Simulation summary

At the PBEsol level, VMoNi4 (Pmmn) shows a formation energy of -0.19 eV per atom.

At the PET-OMat-S (machine-learned potential) level, AgCuZn4 (C2/m) shows a volume of 14.7 Å³ per atom.

According to PBEsol, RbMnP (P4/nmm, no. 129) has a density of states within about 0.2 eV of the Fermi level of 0.812 states/eV per atom, a spin polarisation near the Fermi level of -50.79 %, a largest spin moment on one atom of 1.664 μB, a magnetocrystalline anisotropy (positive for an easy axis) of 0.057 meV/atom, a magnetocrystalline anisotropy per volume (positive for an easy axis) of 0.344 MJ/m³ and an orbital moment of the most magnetic element of 0.028 μB. When it is measured, the ordered moment is 3.87 μB (powder, for Mn, 12.5 K, neutron diffraction).

According to WC, PbZn4SSe4 (I-4m2, no. 119) (remark: doubtful: it includes the strain energy of another functional's geometry) has a formation energy of -0.57 eV per atom.

According to MS-PBEl, WRu6Al5 (Cmmm, no. 65) has a density of states within about 0.4 eV of the Fermi level of 0.513 states/eV per atom.

According to BEEF-vdW, HoFe3Cu2 (P6/mmm, no. 191) has a volume of 15.1 Å³ per atom.

According to r2SCAN+D3(BJ), C2H6Se6 (P2_1/c, no. 14) (under uniaxial strain of -1.5% in the [010] direction, other dimensions fixed) has a mean electron effective mass of 1.39 electron masses.

At the rev-vdW-DF2 level, Cu4AlInS6 (Cm, no. 8) (-2% [001] uniaxial strain) shows a density of states within about 0.4 eV of the Fermi level of 0.515 states/eV per atom.

According to TM, Na3MnO4 (I-42m, no. 121) (remark: doubtful: it includes the strain energy of another functional's geometry) has a formation energy of -1.69 eV per atom.

At the RS-DDH level, C2H6Cl5TaTe (Cmc2_1, no. 36) (pressure: 2 GPa) shows a computed smallest direct gap of 3.375 eV.

According to PET-MAD-S 1.6 (machine-learned potential), NiP2 (Pa-3) (on the lattice of PtP2) has a bulk modulus of 57 GPa.

According to PBEsol, FeGaIn (Pmmm, no. 47) (NM calculation) has a volume of 16.7 Å³ per atom.

According to GLLB-SC, Mg2HgZnS4 (I-42m, no. 121) (sheared by +1.5% between the [100] and [001] axes) has a hole mass (harmonic mean over directions) of 0.567 m_e.

At the PBEsol level, Co4Pd3 (R-3m) shows a formation energy of 0.08 eV per atom.

At the LAK level, MnPtAl (P6_3/mmc, no. 194) shows a formation energy of -0.86 eV per atom.

According to r2SCAN, Ti4V5 (I4/mmm, no. 139) has a volume of 15.0 Å³ per atom.

According to mBEEF, La6C2SnSb (Fm-3m) has a formation energy of -0.64 eV per atom.

At the PET-OMat-S (machine-learned potential) level, Fe5Co2Ni (R3m, no. 160) ((0001) biaxial strain, ε = +1.2%) shows an energy relative to the unstrained cell of 3.780 meV/atom and a mean in-plane stress, positive in tension of 4.353 GPa.

At the LDA level, Pb3Cl2Br4 (P-3m1, no. 164) shows a median energy of the optical transitions of 5.208 eV.

According to r2SCAN+D3(BJ), AsFCl2 (Cm) (remark: doubtful: it relaxed to a cell whose proportions differ from the given one's by over 8%; without LO-TO splitting) has a highest zone-center phonon frequency of 582 cm⁻¹.

At the PBEsol level, Na2AlBSe4 (I-4) shows a formation energy of -0.74 eV per atom.

At the r2SCAN+D3(BJ) level, C16H10ZnN4O2 (P-1, no. 2) (-1.2% [100] uniaxial strain) shows a volume of 9.7 Å³ per atom.

At the r2SCAN level, Hf4FeZn3 (P4/mmm, no. 123) (spin-polarized, FM) shows a formation energy of -0.22 eV per atom.

At the PBEsol level, Ti2Co3NiSiGe3 (P1, no. 1) (-2% [100] uniaxial strain) shows a density of states within about 0.2 eV of the Fermi level of 0.739 states/eV per atom, an energy relative to the unstrained cell of 3.814 meV/atom and a uniaxial stress, positive in tension of -4.938 GPa.

According to HSE06, NbRhAu (I4mm, no. 107) has a density of states within about 0.2 eV of the Fermi level of 0.456 states/eV per atom and a mean Fermi velocity of 4.685 10⁵ m/s.

According to PBEsol, CaIn5O8 (F-43m, no. 216) (pressure: 5 GPa) has a volume of 13.8 Å³ per atom.

According to PBEsol, Co4FePtNi12 (P-1) (-2% uniaxial strain along [100]) has a net magnetic moment of 0.97 μB per atom.

According to MACE-MPA-0 (machine-learned potential), MgAg4P2 (P42/mnm) has a bulk modulus of 66 GPa.

According to PBEsol, SrLa2SnO6 (R3, no. 146) (ordered, space group R3, 71% unlike pairs) (remark: doubtful: a label or description may not fit the structure that was computed) has a volume of 15.6 Å³ per atom.

At the PBEsol level, MgHg5S2Te4 (P3m1, no. 156) shows an elastic constant C44 of 10.89 GPa, a Poisson's ratio (Hill average) of 0.364, a longitudinal speed of sound in a polycrystal of 2.943 km/s, a transverse speed of sound in a polycrystal of 1.359 km/s and an elastic Debye temperature of 144.8 K.

According to PET-OMAD-S (machine-learned potential), HfTa (Pm-3m, no. 221) (remark: without LO-TO splitting) has a highest zone-center phonon frequency of 140 cm⁻¹.

According to TM, Cu4PdSn (C2) has a density of states within about 0.2 eV of the Fermi level of 0.327 states/eV per atom.